First-principles data

Calculations on BaSrTi<sub>2</sub>O<sub>6</sub> (P4/mmm) (uniaxially strained by -0.5% along [001]) with r²SCAN+D3(BJ) yield a theoretical smallest direct gap of 2.445 eV. In the lab, BaSrTi2O6 (alloy, Pm-3m) shows a smallest direct gap of 3.96 eV (film, optical transmittance).
Calculations on a sheet of ZnIn2S4 (-3% uniaxial strain along a shortest lattice vector) with PET-OMat-S (machine-learned potential) yield a strain energy of 4.852 meV atom⁻¹ and a 2D uniaxial stress σ (positive in tension) of -2.737 N/m.
Calculations on Sn<sub>6</sub>As<sub>3</sub>I<sub>2</sub>Cl (C2/m) with DFT-PBE yield a minimum first-shell distance around As of 2.911 Å and a longest As–neighbour distance in the first coordination sphere of 2.966 Å.
Calculations on calcite-type GaBO3 (R-3c) (-1.5% uniaxial strain along [1-100]) with GLLB-SC yield a theoretical smallest direct gap of 6.809 eV.
Calculations on TiVO4 (Pnc2) (-2% uniaxial strain along [001]) with PET-OMat-S (machine-learned potential) yield a strain energy of 2.654 meV atom⁻¹ and a uniaxial stress (+ tensile, − compressive) of -4.155 GPa.
Calculations on Co2AlO4 (Fd-3m) with DFT-PBE yield a Hill-averaged Poisson ratio of 0.329, a longitudinal sound velocity v<sub>l</sub> (polycrystalline) of 7.717 km s⁻¹, a transverse sound velocity v<sub>t</sub> of the polycrystalline aggregate of 3.897 km s⁻¹ and an elastic Debye temperature θ<sub>D</sub> of 603.1 K.
With PET-OMAD-S (machine-learned potential), we obtain for Nb<sub>2</sub>AlC MAX phase (P6<sub>3</sub>/mmc) ((11-20)-plane biaxial strain: +1.6%) a volume per atom of 15 Å³ per atom.
Calculations on InGaAs2 (P3m1) (on the lattice of InGaSb2) with DFT-PBEsol yield a bulk modulus K of 17 GPa.